HSEsol gives CrSnO4 (Cmmm) (remark: doubtful: the step to a band edge, which was taken from another method's bands, may not hold here) a calculated band gap Eg of 0.00 eV.
DFT-PBEsol gives a (11-20)-oriented trigonal Bi3Se2S surface (P-3m1) (6.8 Å film) a calculated band gap Eg of 0.00 eV.
revTPSS gives a sheet of PbS (lead sulfide) a calculated band gap Eg of 1.74 eV.
DFT-PBE predicts that a (010) film of iron nickel boride (FeNiB2) (about 7 Å thick (on the ordered crystal's own axes), with Mn for the outermost Fe) has a calculated band gap Eg of 0.00 eV.
DFT-PBEsol gives tetragonal intermetallic Mn2FeCo5 (I4/mmm) a calculated band gap Eg of 0.00 eV.
DFT-PBE gives monoclinic GaAlO3 (C2/m) a calculated band gap Eg of 3.18 eV. Experiment gives GaAlO3 (alloy, R-3c) a band gap of 6.45 eV (film, XPS energy-loss onset).
DFT-PBE predicts that the (1 1 0) surface plane of cubic Li3As (lithium arsenide) (Fm-3m) (6.5 Å film) has a calculated band gap Eg of 0.71 eV.
DFT-r2SCAN predicts that orthorhombic intermetallic TaW3Mo2 (Amm2) has a calculated band gap Eg of 0.00 eV.